| Crystal | Symmetry | Theory | Remark | Highest-frequency Γ mode without LO–TO splitting [cm-1] | measured |
|---|---|---|---|---|---|
| LaMo6S8 | No. 148 | r2SCAN | without LO-TO splitting | 437 | - |
| Rb2LiNiCl6 | No. 164 | r2SCAN+U+rVV10 | without LO-TO splitting | 352 | - |
| Sr2VN3 | No. 15 | r2SCAN | without LO-TO splitting | 961 | - |
| CuAu-ordered GaAs0.5P0.5 | No. 115 | r2SCAN | without LO-TO splitting | 350 | - |
| Ag2HgSnTe2Se2 | No. 5 | r2SCAN+rVV10 | without LO-TO splitting | 225 | - |
| MnSc2SnO6 | No. 146 | r2SCAN+U | without LO-TO splitting | 644 | - |
| Cu3GeO4 | No. 31 | PBEsol+U | without LO-TO splitting | 733 | - |
| BaSr3Bi2O | No. 107 | r2SCAN+rVV10 | without LO-TO splitting | 263 | - |
| Sr2Pd2Al | No. 43 | r2SCAN | without LO-TO splitting | 309 | - |
| FePd2O6 | P-31m | r2SCAN+rVV10 | without LO-TO splitting | 591 | - |
| C2H10N2O12S4Zn3 | No. 15 | r2SCAN+rVV10 | without LO-TO splitting | 3333 | - |
| SrSeF6 | No. 166 | r2SCAN | has imaginary modes; without LO-TO splitting | 566 | - |
| Ca3Pd2 | No. 148 | r2SCAN | without LO-TO splitting | 211 | - |
| BaCuInSe3 | No. 63 | r2SCAN+rVV10 | without LO-TO splitting | 187 | - |
| Ba(AsF6)F | No. 2 | r2SCAN | without LO-TO splitting | 705 | - |
| BaGeSi3O9 | No. 188 | r2SCAN | without LO-TO splitting | 1149 | - |
| post-perovskite MgGeO3 | - | r2SCAN | without LO-TO splitting | 753 | MgGeO3 (R-3): highest zone-centre phonon = 722 cm⁻¹ (powder, Raman and infrared spectroscopy) |
| Ca3LaP3 | No. 198 | r2SCAN | without LO-TO splitting | 300 | - |
| AuCr2Se4 | No. 227 | r2SCAN | without LO-TO splitting | 269 | - |
| KAg3Te2 | C2/m | r2SCAN+rVV10 | has imaginary modes; without LO-TO splitting | 160 | - |
| Na2Sn(C2O4)2 | C2/c | r2SCAN | without LO-TO splitting | 1677 | - |
| RbHoSe2 | No. 166 | r2SCAN+rVV10 | without LO-TO splitting | 177 | - |
| MnCr3Se8 | R-3m | r2SCAN+rVV10 | has imaginary modes; without LO-TO splitting | 265 | - |
| alpha-Bi2O2(SeO3) | No. 39 | r2SCAN+rVV10 | without LO-TO splitting | 817 | - |